When La1 Mg1 Pd1 [P-62m, #189] is calculated with r2SCAN+rVV10, the magnetic moment is 0.0 μ_B/atom.
When Cu1 Lu1 Mg1 Te3 [R3m, #160] is calculated with r2SCAN meta-GGA, the theoretical E_gap is 0.7 eV.
When PrScO3 [Cmcm] (permittivity: PBEsol) is calculated with an optimally tuned hybrid (PBE-based, from PBEsol's permittivity) (remark: 4f levels left out), the excess of the minimum direct energy gap over E_g as predicted by the optimally tuned hybrid is 0.37 eV, the short-range HFX fraction α_SR (tuned) is 24.4 % and the spread Ω of the Wannier function used in the optimal tuning is 1.29 Å².
We ran r2SCAN meta-GGA on sodium yttrium bromide [P2_1/c, #14] and found that its V/N is 30 Å³/atom.
When As1 Cs1 Se4 Zn1 [I222, #23] is calculated with r2SCAN meta-GGA, the formation energy per atom is -0.6 eV atom⁻¹.
When NdCrO4 [I41/amd] is calculated with r2SCAN+U, the crystallographic density D_x is 5.02 g/cm³ and the signed distance to the hull of all other phases (positive above) is -4 meV per atom.
We ran r2SCAN meta-GGA on Ca3 Hf3 O12 Y2 [P1, #1] and found that its crystallographic density D_x is 6.53 g/cm³, its signed distance to the hull of all other phases (positive above) is 33 meV per atom and its cohesive energy is 7.06 eV atom⁻¹.
We ran r2SCAN meta-GGA on Ag1 Au1 F8 Rb2 [Fmmm, #69] and found that its V/N is 19 Å³/atom.
When Ag2 H4 In1 Sr2 [Immm, #71] is calculated with r2SCAN meta-GGA, the largest atomic magnetic moment is 0.05 Bohr magnetons, the magnetization is 0.03 T and the magnitude of the spin polarization at the Fermi level is 17 %.
We ran r2SCAN+rVV10 on Hg2 K2 Ni1 Se4 [C2/m, #12] and found that its crystallographic density D_x is 5.31 g/cm³, its signed distance to the hull of all other phases (positive above) is 149 meV per atom and its cohesive energy is 2.68 eV atom⁻¹.
We ran r2SCAN+rVV10 on F6 Pa1 Rb1 [Cmme, #67] and found that its crystallographic density D_x is 5.12 g/cm³, its signed distance to the hull of all other phases (positive above) is -42 meV per atom and its cohesive energy is 5.54 eV atom⁻¹.
We ran r2SCAN meta-GGA on Bi2 Na4 O5 [P-3m1, #164] and found that its V/N is 17 Å³/atom.
We ran DFT (PBE) on double perovskite calcium magnesium tungstate and found that its theoretical E_gap is 3.4 eV.
We ran DFT (PBE) on USbTe [P4/nmm] and found that its largest atomic magnetic moment is 2.44 Bohr magnetons, its magnetization is 0.36 T, its magnitude of the spin polarization at the Fermi level is 87 % and its FM stabilisation energy against the most favourable competing order is 4 meV per magnetic atom. When it is measured, the ordered moment is 1.93 μB (tetragonal P4/nmm, single crystal, for U, magnetization) and the saturation moment per atom is 0.6433 μB (2 K, vibrating-sample magnetometry).
We ran r2SCAN meta-GGA on Hf1 N2 Zr1 [P6_3/mmc, #194] and found that its V/N is 12 Å³/atom.
We ran r2SCAN meta-GGA on Ba6 O17 V2 W2 [P6_3/mmc, #194] and found that its crystallographic density D_x is 6.23 g/cm³, its signed distance to the hull of all other phases (positive above) is 6 meV per atom and its cohesive energy is 6.18 eV atom⁻¹.
We ran r2SCAN meta-GGA on Cd1 Ni2 Pt2 [I4/mmm, #139] and found that its compression modulus is 193 GPa.
We ran r2SCAN meta-GGA on Co1 Fe1 Ni1 P1 [I-4, #82] and found that its crystallographic density D_x is 7.78 g/cm³, its signed distance to the hull of all other phases (positive above) is 61 meV per atom, its cohesive energy is 4.71 eV atom⁻¹ and its Fermi-level density of states is 0.41 per eV per atom.
We ran r2SCAN meta-GGA on Al2SiO5 [P21] and found that its r2SCAN-calculated ε_inf is 2.91.
We ran r2SCAN meta-GGA on Sc4Ru7SiAs5 [P4/nmm] and found that its compression modulus is 185 GPa.
When potassium hydrogen disilicate [P2_12_12_1, #19] is calculated with r2SCAN+rVV10, the crystallographic density D_x is 2.48 g/cm³, the signed distance to the hull of all other phases (positive above) is -5 meV per atom and the cohesive energy is 5.63 eV atom⁻¹. When KSi2O4(OH) (phase not stated) is measured, the density is 2.417 g/cm³ (288 K).
When BaLa2Se4 [I-42d] is calculated with r2SCAN meta-GGA, the magnetic moment is 0.0 μ_B/atom.
When KGaTeO5 [P-1] is calculated with r2SCAN meta-GGA, the crystallographic density D_x is 4.38 g/cm³, the signed distance to the hull of all other phases (positive above) is 9 meV per atom and the cohesive energy is 4.13 eV atom⁻¹.
When monoclinic cesium tin chloride is calculated with r2SCAN+rVV10, the magnetic moment is 0.0 μ_B/atom.